With HSE06 hybrid DFT, we obtain for NiRhRu4 (P3m1) a DOS within ~0.2 eV of EF of 0.709 states/eV per atom.
With vdW-DF-cx, we obtain for IrPd2AgO6 (R3) (on the lattice of IrNi2AgO6) a DOS within ~0.2 eV of EF of 0.562 states/eV per atom.
Calculations on ordered YP0.2As0.8 (Immm) (+2.4% (001) biaxial strain, out-of-plane dimension fixed) with DFT (PBEsol) yield a DOS within ~0.2 eV of EF of 0.114 states/eV per atom, a strain energy of 15.48 meV/atom and a ⟨σ∥⟩ (tension positive) of 4.380 GPa.
With DFT (PBEsol), we obtain for TaSi3C4 (Amm2) a DOS within ~0.2 eV of EF of 0.261 states/eV per atom, a G_VRH of 112.4 GPa, a Hill Young's modulus EH of 285.6 GPa, a Poisson's ratio (Hill) of 0.271, a longitudinal sound velocity vl (polycrystalline) of 7.896 km/s and a transverse acoustic velocity vT in polycrystalline form of 4.426 km/s.
With TASK, we obtain for MoNb5 (Cmmm) (at a pressure of 16 GPa) a DOS within ~0.2 eV of EF of 1.012 states/eV per atom.
With r2SCAN meta-GGA, we obtain for Ag4Au5Zn (P2/m) a DOS within ~0.2 eV of EF of 0.263 states/eV per atom, a G_VRH of 22.66 GPa, a Hill Young's modulus EH of 64.11 GPa, a Poisson's ratio (Hill) of 0.415, a longitudinal sound velocity vl (polycrystalline) of 3.285 km/s and a transverse acoustic velocity vT in polycrystalline form of 1.254 km/s.
Calculations on CuAsSe4 (C2/m) (strained +1.8% in shear between [100] and [010]) with HSE06 hybrid DFT yield a DOS within ~0.2 eV of EF of 0.419 states/eV per atom.
Calculations on PdMn6Fe (Pmm2) with r2SCAN meta-GGA (remark: doubtful) yield a DOS within ~0.2 eV of EF of 1.073 states/eV per atom, a DOS spin polarization near EF of -34.23 % and a highest spin moment of any atom of 2.710 μ_B.
With HSE06 hybrid DFT, we obtain for CoZrAs (P4/nmm) (lattice fixed to that of ZrIrAs) a DOS within ~0.2 eV of EF of 0.527 states/eV per atom.
With TASK, we obtain for Ti3S4SeTe (P3m1) (at a pressure of 4 GPa) a DOS within ~0.2 eV of EF of 0.267 states/eV per atom.
Calculations on ordered Zr0.5Ti0.5PdCuAl (P-4m2) (+2.25% axial strain in the [001] direction) with HSE12s yield a DOS within ~0.2 eV of EF of 0.307 states/eV per atom.
With BEEF-vdW, we obtain for AgCo4Ni3 (P3m1) (-2.25% biaxial strain in the (0001) plane, other dimensions held) a DOS within ~0.2 eV of EF of 1.057 states/eV per atom, a DOS spin polarization near EF of -70.59 %, a highest spin moment of any atom of 1.716 μ_B, a strain energy of 18.07 meV/atom and a ⟨σ∥⟩ (tension positive) of -11.23 GPa.
With SCAN+rVV10, we obtain for PbFe7 (I4/mmm) a DOS within ~0.2 eV of EF of 0.541 states/eV per atom, a DOS spin polarization near EF of -30.93 % and a highest spin moment of any atom of 2.654 μ_B.
Calculations on MnLa2O4 (I4/mmm) with r2SCAN meta-GGA yield a DOS within ~0.2 eV of EF of 0.121 states/eV per atom, a DOS spin polarization near EF of 27.07 % and a highest spin moment of any atom of 4.186 μ_B.
In experiments on unstrained CrB2 (hexagonal C32 (AlB2-type), P6/mmm), the ordered moment is 0.5 μB (single crystal, for Cr, neutron scattering). With DFT (PBEsol), we obtain for AlB2-type CrB2 (P6/mmm) (+1% biaxial strain in the (0001) plane) a DOS within ~0.2 eV of EF of 0.858 states/eV per atom, an average vF of 2.745 10⁵ m/s, a DOS spin polarization near EF of 50.88 %, a highest spin moment of any atom of 0.422 μ_B, a strain energy of 1.013 meV/atom and a ⟨σ∥⟩ (tension positive) of 3.050 GPa.
With optB88-vdW, we obtain for Ni7VGe2 (I4/mmm) (at a pressure of 6 GPa) a DOS within ~0.2 eV of EF of 0.454 states/eV per atom.
Calculations on IrRu3W4 (Fmm2) with SG4 yield a DOS within ~0.2 eV of EF of 0.974 states/eV per atom.
Calculations on PbCu2Te3 (Imm2) (at a pressure of 2 GPa) with optB86b-vdW yield a DOS within ~0.2 eV of EF of 0.519 states/eV per atom.
Calculations on IrZnCl6 (R-3) with r2SCAN meta-GGA yield a DOS within ~0.2 eV of EF of 0.674 states/eV per atom.
With r2SCAN meta-GGA, we obtain for AlFe4Si3 (P4/mmm) (ε_biax = -0.8% in the (100) plane) a DOS within ~0.2 eV of EF of 0.332 states/eV per atom, a strain energy of 2.371 meV/atom and a ⟨σ∥⟩ (tension positive) of -4.495 GPa.
With LAK, we obtain for FeTi4 (I4/m) a DOS within ~0.2 eV of EF of 1.149 states/eV per atom.
With r2SCAN meta-GGA, we obtain for Cu3AsS4 (P-43m) (+3% [001] uniaxial strain, lateral dimensions fixed) a DOS within ~0.2 eV of EF of 0.314 states/eV per atom and a uniaxial stress (+ tensile, − compressive) of 3.064 GPa.
With r2SCAN meta-GGA, we obtain for Sr2CuO2Cl2 (I4/mmm) (+3% uniaxial strain along [110], other dimensions held) a DOS within ~0.2 eV of EF of 0.129 states/eV per atom, a strain energy of 7.760 meV/atom and a uniaxial stress (+ tensile, − compressive) of 4.780 GPa.
With r2SCAN meta-GGA, we obtain for VNbTiRu3 (P4mm) a DOS within ~0.2 eV of EF of 0.829 states/eV per atom.
With HSE12s, we obtain for TaCrMo2N4 (P-3m1) (lattice fixed to that of Mo2CrRuN4) a DOS within ~0.2 eV of EF of 0.167 states/eV per atom, a G_VRH of 247.7 GPa, a Hill Young's modulus EH of 615.4 GPa, a single-crystal elastic constant C11 of 669.7 GPa, a single-crystal elastic constant C12 of 238.1 GPa and a single-crystal elastic constant C13 of 222.7 GPa.
Calculations on CuAg2Li3 (Amm2) (ε_biax = -2% in the (001) plane) with r2SCAN meta-GGA yield a DOS within ~0.2 eV of EF of 0.299 states/eV per atom, a strain energy of 3.034 meV/atom and a ⟨σ∥⟩ (tension positive) of -1.601 GPa.
Calculations on LiPt3 (Pm-3m) with rVV10+U+SOC yield a DOS within ~0.2 eV of EF of 0.597 states/eV per atom.
With optB88-vdW+SOC, we obtain for Mn3CoFe2 (P2/m) (lattice fixed to that of Fe2CoPt3) a DOS within ~0.2 eV of EF of 1.681 states/eV per atom, a highest spin moment of any atom of 3.332 μ_B and a largest orbital moment magnitude on any atom of 0.101 μ_B.
With DFT (PBEsol), we obtain for CuAuPd6 (P4/mmm) (+1.2% axial strain in the [001] direction) (remark: doubtful) a DOS within ~0.2 eV of EF of 1.033 states/eV per atom.
With LAK, we obtain for CrWP8 (C2) a DOS within ~0.2 eV of EF of 0.082 states/eV per atom.
With DFT (PBEsol), we obtain for Rb3O4F (I4/mmm) a DOS within ~0.2 eV of EF of 1.360 states/eV per atom.
Calculations on TiN2 (Pnnm) with SCAN+rVV10 yield a DOS within ~0.2 eV of EF of 0.120 states/eV per atom.